Calculated properties

GGA-PBEsol gives CaSnAs (P4/nmm, No. 129) a magnetization M of 0.00 μB per atom.
r²SCAN gives the Zr5Pt2In4(101) surface (Cmmm, No. 65) a γ_surf of 1.36 J m⁻².
r2SCAN+rVV10 gives the PtRhSbTe3(10-2) surface (P2_1, No. 4) a γ_surf of 0.67 J m⁻².
r²SCAN predicts that TiNi5Pb2 (I4/mmm, No. 139) has a mass density of 9.50 g/cm^3, an E_compound − E_competing phases of 101 meV atom⁻¹, a cohesive energy per atom of 4.33 eV/atom and a D(E_F) of 0.66 per eV per atom.
r2SCAN+rVV10 predicts that the (131) surface of Hg5Cd12GeSe6S12 (Cm) has a γ_surf of 0.42 J m⁻².
r²SCAN gives Ti2VPbSnC2 (P3m1, No. 156) a mass density of 7.59 g/cm^3, a cohesive energy per atom of 5.56 eV/atom and a D(E_F) of 0.504 per eV per atom.
r²SCAN gives LaTi26Tc27 (Pm-3m) a bulk elastic modulus of 210 GPa.
r2SCAN+rVV10 predicts that Ge11TcTe8Se4 (P3m1, No. 156) has a mass density of 6.20 g/cm^3 and a cohesive energy per atom of 3.44 eV/atom.
r2SCANh predicts that BaSb2O4 (C2) has a magnetization M of 0.00 μB per atom.
r²SCAN predicts that PdSeBr (P4_2/mmc, No. 131) has a G-modulus of 18 GPa and an E of 47 GPa.
r²SCAN gives Ca4GeSi (P4/mmm, No. 123) a magnetization M of 0.00 μB per atom.
HSEsol gives Na4Mg5Al2SiP8 (P1) a calculated VBM–CBM gap of 2.21 eV.
r2SCAN+U+rVV10 predicts that the Cr12Ge6O27Cl4F2(001) surface (C2, No. 5) has an IP of 7.39 eV.
r2SCAN, against HSE06's band edges gives substitutional nickel on the copper site in NaCuHgHfO4 (P2/c, No. 13) a donor ionization energy ΔE_D from the conduction band edge of 2.25 eV, an acceptor ionization energy of 2.30 eV, a deepest defect transition level, from the nearer of the VBM and CBM of 0.87 eV, a peak emission energy E_em of the defect of 1.89 eV and a classical carrier capture barrier ΔE_b of 2.45 eV.
HSE06+D3 predicts that RbMo2O4F5 (Pnma) has a magnetization M of 0.00 μB per atom.
r²SCAN gives LiAlO2 (lithium metaaluminate) (P4_12_12, No. 92) a bulk elastic modulus of 101 GPa.
HSE06 gives ZnO (zinc(II) oxide) (Pbca, No. 61) a magnetization M of 0.00 μB per atom. In experiments on ZnO (P63mc), the saturation moment per atom is 0.0045 μB (298 K, defect-induced magnetism, 480 nm thick film, maximum versus thickness; bulk is diamagnetic, SQUID magnetometry).
r²SCAN gives LaCo4Ga (Cmmm, No. 65) a volume per atom of 15.4 Å3/atom.
r2SCAN+rVV10 predicts that KSr3N8 (P4/nmm, No. 129) has a heat of formation of -0.60 eV/atom.
r²SCAN predicts that the CaHfTeO6(210) surface (Pna2_1, No. 33) has a γ_surf of 1.24 J m⁻².
r²SCAN gives CoNiSi4 (P4/mmm, No. 123) a volume per atom of 12.6 Å3/atom.
r²SCAN predicts that BaSnO3 (P63/mmc) has a bulk elastic modulus of 146 GPa. Measurements on BaSnO3 (cubic, Pm-3m) find a bulk modulus of 146 GPa (ceramic).
r2SCAN+rVV10 gives the (100) surface of Zr15Ag2Hg2Sb (P42/m) a work function Φ of 3.80 eV.
r²SCAN gives Ti3AlSnB3 (P-6m2, No. 187) a magnetization M of 0.00 μB per atom.
r²SCAN gives the (001) surface of SrIr4PbGe2Si2 (P4/mmm) a work function Φ of 3.59 eV.
r2SCAN+rVV10 predicts that K2Zn2GaBi3 (Cmcm, No. 63) has a calculated VBM–CBM gap of 0.00 eV.
r²SCAN predicts that the HfTaTc2(331) surface (Fm-3m, No. 225) has a γ_surf of 3.05 J m⁻².
r²SCAN predicts that Ni7Pt24Bi (Pm-3m, No. 221) has a mass density of 18.60 g/cm^3, an E_compound − E_competing phases of 42 meV atom⁻¹, a cohesive energy per atom of 5.41 eV/atom and a D(E_F) of 0.98 per eV per atom.
r²SCAN predicts that Ca2NiAlO5 (Ima2, No. 46) has a volume per atom of 11.5 Å3/atom.
r²SCAN gives wurtzite gallium(III) phosphide a volume per atom of 20.3 Å3/atom. In the lab, GaP (F-43m) shows a volume of 20.24 Å³/atom (diffraction).
r²SCAN predicts that HgUO4 (P2_1/c, No. 14) has a calculated VBM–CBM gap of 2.23 eV.
HSEsol gives K5Pb3CuI12 (P1, No. 1) a volume per atom of 46.4 Å3/atom.